- 9R-BaRuO3: vdW-DF2 (remark: in its own antiferromagnetic order) magnetic moment 0.00 μ_B/atom [experiment: BaRuO3 (3C cubic perovskite, Pm-3m): saturation moment per atom = 0.16 μB]
- PrLuSe3 (#63), lattice parameters and atomic positions from r2SCAN+rVV10: HISS (remark: 4f levels left out) calculated band-gap energy 1.37 eV [experiment: band gap = 1.56 eV (powder, diffuse reflectance)]